With DFT-r2SCAN, we obtain for CuAs2O4 in P42/mbc a transport spin polarization for the optimal current direction of 0.0 %, a maximum altermagnetic spin splitting of 0.00 eV, an average altermagnetic spin splitting of 0.000 eV and an E(lowest non-altermagnetic order) − E(lowest altermagnetic order) of -2.0 meV per magnetic atom.
With DFT-r2SCAN, we obtain for monoclinic V$_3$O$_7$ (trivanadium heptoxide) in Cm, monoclinic a magnetic moment of 0.00 Bohr magnetons per atom.
With DFT-r2SCAN, we obtain for hexagonal CCd$_3$Ti$_2$ in P6$_3$/mmc, hexagonal a ρ$_{calc}$ of 7.29 g/cc, a ΔE vs. competing phases of -19 meV/atom, an energy of cohesion of 3.81 eV/atom and a N(E$_F$) of 0.40 per eV per atom.
Calculations on orthorhombic Ca$_2$NPSr in Pnma, orthorhombic with DFT-r2SCAN yield a ρ$_{calc}$ of 3.14 g/cc and an energy of cohesion of 3.99 eV/atom.
Calculations on Rb2O in R-3m with rev-vdW-DF2 yield a theoretical VBM–CBM gap of 0.58 eV.
Calculations on Ba3Pb3V4O16 in R3 with DFT-r2SCAN yield a magnetic moment of 0.00 Bohr magnetons per atom.
With r²SCAN+D4, we obtain for triclinic C$_3$H$_7$O$_3$Br in P1, triclinic (no spin) a formation enthalpy of -0.40 eV/atom.
Calculations on hexagonal BiCsIn$_2$O$_6$ in P6$_3$/m, hexagonal with DFT-r2SCAN yield an average volume per atom of 20.1 A^3/atom.
Calculations on monoclinic MnCr$_2$S$_4$ (manganese thiochromite) in C2/m, monoclinic with DFT-r2SCAN yield a formation enthalpy of -1.06 eV/atom.
With r²SCAN+rVV10, we obtain for triclinic Br$_8$C$_4$O$_4$Os$_3$ in P-1, triclinic a maximum magnetic moment on an individual atom of 1.16 μ_B, a magnetization of 0.00 T and an energetic preference for ferromagnetism over the lowest-lying alternative ordering of -5 meV per magnetic atom.
With DD-r²SCANH with spin-orbit coupling, we obtain for tetragonal SrHCl (strontium hydride chloride) in P4/nmm, tetragonal an energy by which the lowest direct gap exceeds the band gap with the DD-r2SCANH functional of 0.00 eV.
With r²SCAN+rVV10, we obtain for tetragonal O$_4$Sn$_2$Ti in P4$_2$/mbc, tetragonal a magnetic moment of 0.00 Bohr magnetons per atom.
Calculations on cubic AgF$_6$K$_2$Na in Fm-3m, cubic with DFT-HSE06 yield a formation enthalpy of -2.17 eV/atom.
Calculations on monoclinic CaSbSc$_3$Te$_4$ in P2$_1$/m, monoclinic with DFT-r2SCAN yield a formation enthalpy of -1.47 eV/atom.
With DFT-r2SCAN, we obtain for monoclinic Cr$_3$O$_{15}$W$_2$ in C2, monoclinic a formation enthalpy of -1.88 eV/atom.
With r²SCAN linear response, mean field, we obtain for cubic O$_3$PbRe in Pm-3m, cubic a molecular-field Néel point from a linear-response calculation of 1297 K.
Calculations on YCrBr in P-3m1 (double counting: following, kelvin: 600) with PBEsol+DMFT at 600 K yield a minimum of the magnetic-ion character at the VBM and at the CBM (DMFT, 0 if gapless or if the gap is set by a wide band) of 0.0 %.
Calculations on trigonal CuLuP$_2$Se$_6$ in P31c, trigonal with r²SCAN+rVV10 yield a ρ$_{calc}$ of 5.23 g/cc, a ΔE vs. competing phases of -4 meV/atom and an energy of cohesion of 3.83 eV/atom.
With DFT-r2SCAN, we obtain for cubic MgNiP in P2$_1$3, cubic a formation enthalpy of -0.53 eV/atom.
Calculations on LaFePt4 in Cmmm with DFT-r2SCAN yield a ρ$_{calc}$ of 14.81 g/cc, a ΔE vs. competing phases of -3 meV/atom, an energy of cohesion of 6.02 eV/atom and a N(E$_F$) of 0.51 per eV per atom.
Calculations on tetragonal MgRuSn$_4$ in I4/mcm, tetragonal with DFT-PBE yield a ρ$_{calc}$ of 7.48 g/cc, a ΔE vs. competing phases of -42 meV/atom, an energy of cohesion of 3.68 eV/atom and a N(E$_F$) of 0.25 per eV per atom.
With DFT-r2SCAN, we obtain for monoclinic OsPtW in P2$_1$/m, monoclinic a ρ$_{calc}$ of 21.13 g/cc, a ΔE vs. competing phases of 41 meV/atom, an energy of cohesion of 7.41 eV/atom and a N(E$_F$) of 0.41 per eV per atom.
With DFT-r2SCAN, we obtain for monoclinic Li$_4$N$_4$UZr in C2/m, monoclinic a formation enthalpy of -1.20 eV/atom.
Calculations on tetragonal CCeCr$_2$Si$_2$ in P4/mmm, tetragonal with DFT-r2SCAN yield an average volume per atom of 14.3 A^3/atom. Experiment gives it a volume of 14.20 Å³/atom (diffraction).
Calculations on orthorhombic Sr$_3$Ru$_2$O$_7$ (bilayer strontium ruthenate) in Ccce, orthorhombic with DFT-r2SCAN (remark: the magnetic order is undecided) yield a magnetic moment of 0.33 Bohr magnetons per atom.
Calculations on rhombohedral AsCa$_2$H in R-3m, rhombohedral with DFT-r2SCAN yield a theoretical VBM–CBM gap of 1.39 eV.
Calculations on trigonal GeO$_6$OsSr in P312, trigonal with DFT-r2SCAN yield a formation enthalpy of -1.87 eV/atom.
Calculations on rhombohedral Hg$_2$O$_6$RhTa in R-3, rhombohedral with DFT-HSE06 yield a theoretical minimum direct band gap of 2.92 eV.
Calculations on monoclinic N$_5$Ti$_4$ in C2/m, monoclinic with DFT-r2SCAN yield a theoretical VBM–CBM gap of 0.00 eV.
With DFT-HSE06, we obtain for LiReO4 in F-43m a theoretical minimum direct band gap of 6.15 eV.
Calculations on LaScS4 in P21 with r²SCAN+rVV10 yield a formation enthalpy of -1.91 eV/atom.
With derived from r²SCAN and from AFQMC on cohesion (with the RPA's size correction), we obtain for Ca3C3S in Cm a cohesive energy per unit volume (AFQMC) of 0.298 eV/Å³.